First-principles data

Task: estimate the optB88-vdW result for Cu2Al (I4/mmm).
Answer: lowest optical-branch frequency at the BZ center (negative for an imaginary mode) 169.1 cm-1

Task: estimate the PET-MAD-S 1.6 (machine-learned potential) result for BiScO3 (R3c).
Answer: directionally averaged lattice thermal conductivity κ_L at 300 K 3.553 W m-1 K-1, κ_L perpendicular to c at 300 K 3.656 W m-1 K-1, lattice thermal conductivity κ_L along c at 300 K 3.348 W m-1 K-1 and mean κ_lat of the monoisotopic crystal at T = 300 K 3.554 W m-1 K-1

Task: estimate the mBEEF result for Rh2CuGa (Fm-3m).
Answer: ΔH_f -0.4 eV/atom

In the lab, unstrained IrO2 (P42/mnm) shows a volume of 10.68 Å³/atom (diffraction).
Q: What does PET-OMAD-S (machine-learned potential) give for rutile IrO2 ((110)-plane biaxial strain: -1.2%)?
A: The volume per atom is 10 Å³ per atom.

Task: estimate the DFT (r2SCAN) result for Hf2Zr2CN3 (Pmm2).
Answer: mass density 10.21 g/cm3, mean nearest-neighbor separation 2.276 Å, length of lattice vector a 3.243 Å, lattice parameter b 4.580 Å, lattice parameter c 6.496 Å and average distance from the Zr site to its 6 nearest neighbors 2.307 Å

Q: What does DFT (LDA) give for HfRuRhIn (F-43m)?
A: The volume per atom is 16 Å³ per atom.

Task: estimate the HSEsol result for SnGe5 (Imm2) ((010)-plane biaxial strain: +4.5%).
Answer: energy difference ΔE with respect to the unstrained lattice 45.11 meV per atom and avg. in-plane stress (+ = tension) 6.161 GPa

Task: estimate the DFT-PBEsol result for RhNiMg2 (P4/mmm).
Answer: ΔH_f -0.3 eV/atom

Task: estimate the HSEsol result for Ta2Co (I4/mcm).
Answer: density of states N(E) averaged over approximately E_F ± 0.2 eV 0.636 states/eV per atom

Q: What does SevenNet-l3i5 (machine-learned potential) give for LaTiPt2Zn (I-4m2)?
A: The single-crystal elastic constant C44 is 16.69 GPa, the Poisson's ratio (Voigt–Reuss–Hill average) is 0.424, the aggregate compressional wave velocity V_P is 3.505 km/s, the shear sound speed (polycrystalline) is 1.271 km/s and the elastic Debye temperature θ_D is 158.3 K.

Task: estimate the DFT (r2SCAN) result for CV2 (P-3m1) (uniaxially strained by +1% along [0001]).
Answer: density of states N(E) averaged over approximately E_F ± 0.2 eV 0.409 states/eV per atom, average v_F 2.306 10⁵ m/s, energy difference ΔE with respect to the unstrained lattice 1.426 meV per atom and uniaxial tensile stress (negative in compression) 4.304 GPa

Task: estimate the DFT-PBEsol result for La2TaNbS8 (C2).
Answer: volume per atom 23 Å³ per atom

Q: What does DFT (r2SCAN) give for TiSiC2 (P63mc) (at p = 5 GPa)?
A: The volume per atom is 11 Å³ per atom.

Q: What does DFT (r2SCAN) give for Nb3Si5As (C2) (at the lattice parameters of Nb3Ge5As) (remark: without LO-TO splitting)?
A: The highest optical phonon frequency at Γ is 348 cm-1.

Task: estimate the DFT (LDA) result for CdSiF6 (R-3) ((10-10)-plane biaxial strain: +1%).
Answer: volume per atom 11 Å³ per atom

Task: estimate the BEEF-vdW result for SrNi2Si2 (I4/mmm).
Answer: density of states N(E) averaged over approximately E_F ± 0.4 eV 0.639 states/eV per atom